First-principles data

Calculations on RuAs2 (Pnnm) (on the lattice of RuP2) with PBE (remark: doubtful: the gap is so narrow that the bands may be inverted) yield a harmonic average of the effective mass of holes over crystal directions of 0.252 m_e. Calculations on Hg2SSe (P3m1) (+2% uniaxial strain along [0001]) with r2SCAN (remark: without LO-TO splitting) yield a highest-frequency Γ mode without LO–TO splitting of 237 cm⁻¹. With LDA, we obtain for cubic HgTe (F-43m) (+0.8% uniaxial strain along [110]) (remark: without LO-TO splitting) a highest-frequency Γ mode without LO–TO splitting of 118 cm⁻¹. In the lab, HgTe (zinc blende, F-43m) shows a highest zone-centre phonon of 116 cm⁻¹ (film, 1.5 K, resonant Raman scattering). With PBE, we obtain for InGe2N (P63/mmc) a ΔH_f of 0.42 eV/atom.